Formula; Symmetry; Case; experimental value; Theory; Result
CuHg2GaSe3S; Cm; Cm order with 50% unlike pairs; -; DFT-PBEsol; atomic volume 24.2 Å³ per atom
BaNiO2; No. 63; ε_biax = +2.4% in the (100) plane; unstrained BaNiO2 (Cmcm): volume 15.66 Å³/atom (diffraction); DFT-HSE06; atomic volume 16.3 Å³ per atom
ScNi2Cd; No. 225; -; -; revTPSS; "density of electronic states g(E) within roughly 0.2 eV on either side of the Fermi level 0.721 states/eV per atom; Fermi-surface average of vF 4.629 10⁵ m/s"
MgCu2SiTe3S; No. 7; -; -; DFT-HSE06; computed Eg 1.73 eV